1. PtTe (space group R-3m), -1% biaxial strain in the (0001) plane: PBE+D3(BJ) lattice parameter a 3.923 angstrom, lattice parameter c 19.82 angstrom, ρ 12.17 g/cm^3, mean NN distance 2.593 angstrom, shortest Te–X distance (X in the first shell) 2.593 angstrom, longest Te bond length in the first coordination shell 2.593 angstrom; vs experiment: unstrained PtTe (ZrCl-type rhombohedral, R-3m): a = 3.961, c = 19.815 Å (200 K, hexagonal setting, single crystal x-ray diffraction)
2. Hf2Ti3O10 (space group R-3m), at 10 GPa: PBE+U calculated bandgap 2.3 eV
3. MoSi2-type Cr2Al: SevenNet-l3i5 (machine-learned potential) atomic volume 13 A^3/atom
4. GeSiO4 (space group Cmmm): PET-MAD-S 1.6 (machine-learned potential) Hill-averaged shear modulus GH 180.3 GPa, VRH-averaged elastic modulus E 441.7 GPa, Hill-averaged Poisson ratio 0.225, longitudinal sound speed in the polycrystalline material 9.752 km/s, polycrystalline transverse sound velocity 5.812 km/s, elastic-constant Debye temperature TD 937.1 K